Crystal; Symmetry; Case; Theory; Remark; Result; expt.
ordered BeTe₀.₇₅Se₀.₂₅; P4̄m2; tellurium self-interstitial; r2SCAN with HSE06 band edges; further charges may be stable; "number of unpaired spins in charge state +1 1; number of unpaired spins in charge state 0 0.00; number of unpaired spins in charge state -2 0.00"; -
Li₂Nb₄O₁₁; C2/m; -; r2SCAN+rVV10; -; "E_vac − E_CBM (monolayer) 4.04 eV; layer height h from lowest to highest nucleus 5.94 Å; center-to-center distance between adjacent layers in the bulk 7.40 Å; closest interlayer contact distance 2.59 Å"; -
β-gallium oxide; C2/m; carbon at the oxygen position neighboring nitrogen at the oxygen position; r2SCAN meta-GGA; -; "binding energy ((C_O-N_O)³⁺ from C_O³⁺ + N_O⁰, energy released on pairing) 2.79 eV; binding energy ((C_O-N_O)⁻ from C_O⁰ + N_O⁻, energy released on pairing) 1.83 eV"; -
SrAlF₅ (strontium aluminum fluoride); P2₁/c; sulfur at the fluorine position, lattice site 4e (0.22, 0.61, 0.85), growth environment where the defect forms most readily; r2SCAN with HSE06 band edges; further charges may be stable; "defect formation energy at the valence band maximum (q = +3) -5.85 eV; defect formation energy at the valence band maximum (q = +2) -3.99 eV; defect formation energy at the valence band maximum (q = +1) -1.09 eV; defect formation energy at the valence band maximum (q = 0) 2.76 eV; defect formation energy at the valence band maximum (q = -1) 8.16 eV"; -
Tl2SiS3; P-1; S on Si's site; HSE06 hybrid DFT; -; "acceptor ionization energy (0/-) 1.35 eV; charge-state transition level (0/-) under the CBM 1.29 eV; charge-state transition level (-/2-) referenced to the VBM 1.37 eV; charge-state transition level (-/2-) under the CBM 1.27 eV; charge-state transition level (2-/4-) referenced to the VBM 2.00 eV; charge-state transition level (2-/4-) under the CBM 0.64 eV"; -
Fe7Al2; P-3m1; (10-10) surface, ending in 3 Fe over Fe2Al and, on the other side, ending in Fe2Al over Fe2Al; r2SCAN meta-GGA; -; "average surface energy 2.49 J m-2; average isotropic surface stress (positive = tensile) 1.0 N/m"; -
CuNbS₃; Pnma; niobium self-interstitial; r2SCAN with HSE06 band edges; further charges may be stable; "number of unpaired spins in charge state +5 0.00; number of unpaired spins in charge state +4 1; number of unpaired spins in charge state +3 2"; -
ZnS (zinc sulfide); P3m1; interstitial hydrogen; HSE06 hybrid DFT; -; "charge-state transition level (+/-) referenced to the VBM 2.21 eV; charge-state transition level (+/-) under the CBM 1.18 eV"; -
SrYBS₄; P2₁/m; (001) facet, terminated by Sr over S, from the bulk band edges; HSE06 hybrid DFT; -; ionization potential 3.67 eV; -
BiMg2O2(PO4); Pnma; F on O's site, site 8d at 0.0 0.5 0.83, in the growth that favours it most; r2SCAN with HSE06 band edges; -; "defect formation energy at the valence band maximum (q = +1) -2.12 eV; defect formation energy at the valence band maximum (q = 0) 2.00 eV; defect formation energy at the valence band maximum (q = -1) 5.66 eV"; -
chalcopyrite silver gallium selenide; -; (110) facet, terminated by Se over AgGa, from the bulk band edges; r2SCAN+rVV10; -; conduction band minimum below the vacuum level 4.81 eV; -
Ba₂InO₃F; P4/nmm; samarium at the indium position; r2SCAN with HSE06 band edges; -; "zero-phonon line for electron capture in charge state +1 3.42 eV; relaxation energy E_rel (electron capture, initial charge +1) 0.95 eV; average vibrational quantum for electron capture by a centre of charge +1 43 meV; lower bound on the Huang–Rhys factor S for electron capture in charge state +1 21.8; configuration-coordinate crossing-point barrier for electron capture by the +1 charge state 1.61 eV; luminescence band maximum for radiative capture of an electron by the defect with charge +1 2.47 eV"; -
monoclinic ZrO2; P21/c; La on Zr's site next to Mg on Zr's site; PBE0; the host may rearrange around La_Zr–Mg_Zr(0); binding energy ((La_Zr-Mg_Zr)⁰ from La_Zr⁰ + Mg_Zr⁰, energy released on pairing) 1.08 eV; -
BaCu2SnS4; P3121; Sb on Sn's site, in the growth that favours it most; r2SCAN with HSE06 band edges; -; "defect formation energy at the valence band maximum (q = +1) -0.04 eV; defect formation energy at the valence band maximum (q = 0) 0.84 eV; defect formation energy at the valence band maximum (q = -1) 1.83 eV"; -
MgFeSi₂O₆; C2/c; (110) facet, terminated by O over Fe; r2SCAN+U; -; surface energy γ 0.89 J m-2; -
Sr(VO)₂(PO₄)₂; Fdd2; -; r2SCAN+U; -; mean atomic volume 11.5 Å3/atom; volume = 11.50 Å³/atom (293 K, diffraction)